Rb3Ti3Te11 [#14]
functional: r2SCAN+rVV10
atomic volume: 34.9 Å³ per atom
experimental value: volume 34.52 Å³/atom (153 K, diffraction)

Sc3Pt2Ga3 [#189]
functional: r²SCAN
atomic volume: 18.2 Å³ per atom

ordered Hf1.5Ti0.5BiP [#156]
functional: r²SCAN
atomic volume: 20.6 Å³ per atom

C20H22N2O10 [#2]
functional: r2SCAN+rVV10
atomic volume: 8.5 Å³ per atom

Sc2Rh5ZnB2 [#127]
functional: r²SCAN
atomic volume: 13.1 Å³ per atom

Pd3ZnIn3 [R-3m]
functional: r²SCAN
atomic volume: 18.5 Å³ per atom

K3O(NO2) [#108]
functional: r²SCAN
atomic volume: 19.0 Å³ per atom
experimental value: volume 19.74 Å³/atom (diffraction)

moschelite (HgI) [#139]
functional: r2SCAN+rVV10
atomic volume: 35.1 Å³ per atom
experimental value: volume 34.92 Å³/atom (150 K, diffraction)

Au5GaSn4 [#1]
functional: r²SCAN
atomic volume: 21.3 Å³ per atom

NaP15 [#2]
functional: r2SCAN+rVV10
atomic volume: 21.4 Å³ per atom

RbAgScCl6 [C2]
functional: r2SCAN+rVV10
atomic volume: 29.7 Å³ per atom

RhGa2 [#62]
functional: r²SCAN
atomic volume: 14.9 Å³ per atom

KNaVSe3 [#15]
functional: r2SCAN+rVV10
atomic volume: 26.9 Å³ per atom

Hf4PSe5 [#12]
functional: r²SCAN
atomic volume: 22.5 Å³ per atom

ordered La2AsTe0.5S0.5 [#74]
functional: r2SCAN+rVV10
atomic volume: 29.5 Å³ per atom

Ti4CoNi3 [Pmma]
functional: r²SCAN
atomic volume: 13.4 Å³ per atom

Ti5Mn4Pt [P4/mmm]
functional: r²SCAN
atomic volume: 13.9 Å³ per atom

K3NpTi2Te6 [#12]
functional: r2SCAN+rVV10
atomic volume: 32.4 Å³ per atom

Rb2Ag2HgCl6 [R-3m]
functional: r2SCAN+rVV10
atomic volume: 30.1 Å³ per atom

Tb6CoTe2 [Pmc21]
functional: r2SCAN+rVV10
atomic volume: 26.2 Å³ per atom

Na2RaP2 [I4/mmm]
functional: r2SCAN+rVV10
atomic volume: 25.3 Å³ per atom

MnGeO [#8]
functional: r²SCAN
atomic volume: 15.5 Å³ per atom

KAgMg2Cl6 [C2/c]
functional: r2SCAN+rVV10
atomic volume: 27.8 Å³ per atom

C2H6Br2SSe [P21/c]
functional: r2SCAN+rVV10
atomic volume: 14.8 Å³ per atom
experimental value: volume 14.88 Å³/atom (100 K, diffraction)